Computed values

DD-r²SCANH gives tetragonal Li5NS in P4/mmm, #123 a lowest direct band-to-band transition energy minus band gap in DD-r2SCANH of 1.23 eV. Experimentally, AlP (F-43m) has a cohesive energy of 4.26 eV per atom. Experimentally, AlP (cubic, F-43m) has a density of 2.4 g/cm³ (300 K). DFT (r2SCAN) predicts that orthorhombic AlP in Aem2, #39 has a density ρ of 2.21 g/cc, a decomposition energy (negative if stable) of 101 meV atom⁻¹ and a cohesion energy of 4.13 eV/atom. DFT (r2SCAN) predicts that NaFeF4 in Fdd2 has a largest atomic magnetic moment of 3.92 μB, a saturation magnetisation μ_0M_s of 0.00 T and an energy change from FM to the most stable non-FM ordering of -59 meV per magnetic atom. HSEsol gives BiTh3Se4Br in Pm a calculated Eg of 0.41 eV. hybrid DFT (HSE06) predicts that orthorhombic BaCo2S3 in Cmcm, #63 has a calculated Eg of 2.06 eV. DFT (r2SCAN) predicts that orthorhombic MgTiV2N4 in Pmma, #51 has a net spin moment of 0.00 μB/atom. r²SCAN+U ΔSCF, scaled to measurement gives matlockite-type BaBrF in P4/nmm an energy of the first 4f → 5d absorption band of Eu²⁺ of 3.44 eV. DFT (r2SCAN) predicts that hexagonal ScMn6Si6 in P6/mmm, #191 has an enthalpy of formation of -0.43 eV/atom. r²SCAN+rVV10 predicts that NaNbCl6 in P21 has a density ρ of 2.70 g/cc, a decomposition energy (negative if stable) of -6 meV atom⁻¹ and a cohesion energy of 3.70 eV/atom. DFT (r2SCAN) predicts that tetragonal FeGeP2 in I-42d, #122 has a largest atomic magnetic moment of 2.83 μB, a saturation magnetisation μ_0M_s of 0.00 T, a Fermi-level spin polarization magnitude of 0.0 % and an energy change from FM to the most stable non-FM ordering of -276 meV per magnetic atom. r²SCAN+U predicts that cubic Ni3Mn4ThO12 in Im-3, #204 has an enthalpy of formation of -2.01 eV/atom. r²SCAN+rVV10 predicts that Pb3EuSe4 in Cmmm has an incompressibility of 54 GPa. r²SCAN+D4 gives monoclinic PI4Cl3 in Cm, #8 an enthalpy of formation of -0.39 eV/atom. r²SCAN+rVV10 gives rhombohedral NaInS2 in R-3m, #166 an enthalpy of formation of -1.13 eV/atom. hybrid DFT (HSE06) gives cubic CaCuP in F-43m, #216 a calculated Eg (direct) of 1.85 eV. DFT (r2SCAN) gives Ti2VRh3As3 in Imm2 an enthalpy of formation of -0.83 eV/atom. DFT (PBE) gives Ta2Ir5Cu in P4/mmm a density ρ of 19.37 g/cc, a decomposition energy (negative if stable) of 35 meV atom⁻¹, a cohesion energy of 7.61 eV/atom and a total DOS at the Fermi energy of 0.46 per eV per atom. DFT (PBE) gives cubic HfVF6 in Fm-3m, #225 a density ρ of 4.15 g/cc, a decomposition energy (negative if stable) of -21 meV atom⁻¹ and a cohesion energy of 5.65 eV/atom. r²SCAN+rVV10 predicts that trigonal ZrBe2C2 in P-3m1, #164 has a density ρ of 4.72 g/cc, a cohesion energy of 6.36 eV/atom and a total DOS at the Fermi energy of 0.061 per eV per atom. hybrid DFT (HSE06) predicts that cubic NaLuOsH6 in F-43m, #216 has a calculated Eg of 4.18 eV. In experiments on Ca2CoOsO6 (P21/c), the saturation moment per atom is 0.177 μB (powder, 5 K, SQUID hysteresis loop to 5 T). r²SCAN+rVV10 predicts that rhombohedral Ca2CoOsO6 in R-3, #148 has a net spin moment of 0.10 μB/atom. DFT (PBE) gives MnP-type FeAs in Pnma a PBE magnetic polarization μ_0M of 0.00 T. Experiment gives SnS (orthorhombic, Pnma) a smallest direct gap of 1.3 eV. G₀W₀@r²SCAN predicts that SnS in P63mc has a smallest direct quasiparticle gap from G0W0 on top of r2SCAN of 3.29 eV and a ΔEg (direct minus fundamental, G0W0 from r²SCAN) of 0.42 eV. r²SCAN+rVV10 predicts that monoclinic AcMoBO6 in P2_1, #4 has a volume of 13.4 Å³/atom. DFT (PBE) predicts that Na2CdZnSb2 in Pmc21 has a net spin moment of 0.00 μB/atom. r²SCAN+rVV10 gives orthorhombic Sr2MnAs2 in Ibam, #72 a density ρ of 4.69 g/cc, a decomposition energy (negative if stable) of -48 meV atom⁻¹ and a cohesion energy of 3.88 eV/atom. DFT (r2SCAN) predicts that hexagonal CaBeSi in P6_3/mmc, #194 has a density ρ of 2.25 g/cc, a decomposition energy (negative if stable) of 17 meV atom⁻¹, a cohesion energy of 3.91 eV/atom and a total DOS at the Fermi energy of 0.21 per eV per atom. hybrid DFT (HSE06) gives orthorhombic NaCuZrS3 in Cmcm, #63 a volume of 19.7 Å³/atom. r²SCAN+rVV10 predicts that trigonal GdBrCl in P-3m1, #164 has a volume of 27.8 Å³/atom. DFT (r2SCAN) gives cubic Gd2C in Fd-3m, #227 a volume of 23.2 Å³/atom. DFT (r2SCAN) predicts that AgScSe2 in P212121 has a calculated Eg of 1.08 eV. Experimentally, ZrO2 (P21/c) has a volume of 11.72 Å³/atom (diffraction). DFT (PBE) gives ZrO2 in Pbcn a volume of 12.7 Å³/atom.